Simulation summary

DFT (PBE) gives rubidium lithium selenide (RbLiSe) (space group F4̄3m, #216) a V/N of 33.7 A^3/atom.
MACE-MPA-0 (machine-learned potential) gives Ba2SnTiO6 (space group Fm-3m) (at 3 GPa) a V/N of 13.5 A^3/atom.
DFT (PBEsol) gives Mg₃SeTe₂ (space group Imm2, #44) a V/N of 30.8 A^3/atom.
When unstrained CuCrO2 (R-3m) is measured, the volume is 10.91 Å³/atom (diffraction). CHGNet 0.3.0 (machine-learned potential) predicts that cuprous chromite (space group C2/m, #12) ((001)-plane biaxial strain: +1%) (remark: doubtful) has a V/N of 11.6 A^3/atom.